Computed values

Formula, Symmetry, System, Method, Remark, Result, lab value
cubic IrSrBa2S6, No. 225, -, PBEsol, -, formation energy from the elements -1.12 eV/atom, -
orthorhombic In3AgAu2Y2Ca, No. 44, -, LDA, doubtful: it includes the strain energy of another functional's geometry, formation energy from the elements -0.70 eV/atom, -
cubic CoTa7, No. 229, -, PET-OMat-S (machine-learned potential), -, mean atomic volume 17.3 Å³/atom, -
rhombohedral GaInHf4C2, No. 166, -, HSE06, -, formation energy from the elements -0.81 eV/atom, -
oxammite (C2H10N2O5), -, under biaxial strain of +0.8% in the (100) plane, r²SCAN+D3(BJ), -, mean atomic volume 7.9 Å³/atom, unstrained C2H10N2O5 (P21212): volume 8.12 Å³/atom (diffraction)
trigonal GeSi5, No. 156, -, r²SCAN, -, formation energy from the elements 0.02 eV/atom, -
trigonal WMo2V8Hf, No. 156, -, optPBE-vdW, -, density of states within about 0.4 eV of the Fermi energy 0.836 states/eV per atom, -
ilmenite-type TiNiO3, -, -1% uniaxial strain parallel to [0001], HSE06, -, net magnetization 0.40 μB/atom, "unstrained TiNiO3 (R-3): saturation moment per atom 0.446 μB (in a saturating field, 1.5 K, pulsed-field magnetisation)"
tetragonal Ni5Pt3, No. 119, -, r²SCAN, -, mean atomic volume 12.5 Å³/atom, -
cubic PbCo2Nb, No. 225, -, LDA, -, net magnetization 0.34 μB/atom, -
tetragonal Al2GeO2, No. 139, -, r²SCAN, -, mass per unit volume 3.939 g/cm³; average nearest-neighbor distance 2.141 Å; unit-cell parameter a 3.355 Å; c 11.88 Å; average of the 4 shortest interatomic distances from the Al site 1.881 Å, -
tetragonal SnZrLaKO6, No. 112, -, PBEsol, -, formation energy from the elements -2.76 eV/atom, -
LuGe, Cmcm, -, r²SCAN, -, density of states within about 0.2 eV of the Fermi energy 0.403 states/eV per atom; avg. Fermi velocity vF 5.638 10⁵ m/s; GH 58.78 GPa; Hill-averaged Young's modulus 145.0 GPa; VRH Poisson's ratio 0.233; polycrystalline P-wave velocity 4.149 km/s, -
trigonal W3CrC2N2, No. 156, -, rSCAN, -, density of states within about 0.2 eV of the Fermi energy 0.335 states/eV per atom, -
Ti2Co2Ag, P4/mbm, on the lattice of Hf2Co2Ag, PBEsol, -, bulk elastic modulus 76 GPa, -
BeCuGaSe3, Cc, -, HSE06, -, mean atomic volume 20.3 Å³/atom, -